First-principles data

HSE06 hybrid DFT predicts that MgCd3SeTe3 [P3m1] has an a-axis length of 4.551 angstrom, a length of lattice vector c of 14.86 angstrom, a ρ of 5.128 g cm⁻³, an average distance from each atom to its closest neighbor of 2.759 angstrom and a minimum distance between any two atoms of 2.664 angstrom.
r2SCAN+D3(BJ) gives Hf3S2Se2Te2 [C2] an a-axis length of 6.537 angstrom, a length of lattice vector b of 11.32 angstrom and a length of lattice vector c of 6.534 angstrom.
DFT (PBEsol) gives Fe5Si [P-3m1] an a-axis length of 3.925 angstrom, a length of lattice vector c of 4.813 angstrom, a ρ of 7.945 g cm⁻³, an average distance from each atom to its closest neighbor of 2.402 angstrom and a minimum distance between any two atoms of 2.401 angstrom.
HSE06 hybrid DFT gives NaScP2S6 [Fdd2] an a-axis length of 8.445 angstrom, a length of lattice vector b of 11.32 angstrom and a length of lattice vector c of 21.73 angstrom.
r2SCAN meta-GGA gives gallium at the boron position in In2AlBAs4 [Amm2] (substitution level 1/4) an a-axis length of 4.027 angstrom, a length of lattice vector b of 8.061 angstrom, a length of lattice vector c of 11.61 angstrom, a mean distance between the dopant and its 4 nearest neighbours of 2.535 angstrom and a ΔV_atom/V_atom of 2.422 %.
r2SCAN meta-GGA predicts that MnPt2Ag [P4/mmm] has an a-axis length of 2.823 angstrom and a length of lattice vector c of 7.761 angstrom.
DFT (PBEsol) gives Li2SrGeS4 [I-42m] an a-axis length of 6.524 angstrom, a length of lattice vector c of 7.671 angstrom, a ρ of 3.075 g cm⁻³, an average distance from each atom to its closest neighbor of 2.381 angstrom and a minimum distance between any two atoms of 2.219 angstrom. In the lab, it shows a = 6.542, c = 7.751 Å (293 K, diffraction) and a density of 3.027 g/cm³ (tetragonal, X-ray density).
r2SCAN meta-GGA predicts that Al substituting for Si (site 1 of 4) in Si2CGe [Pmc21] (1 in 16) has an a-axis length of 3.386 angstrom, a length of lattice vector b of 6.166 angstrom, a length of lattice vector c of 11.52 angstrom, a mean distance between the dopant and its 2 nearest neighbours of 2.033 angstrom and a ΔV_atom/V_atom of 0.033 %.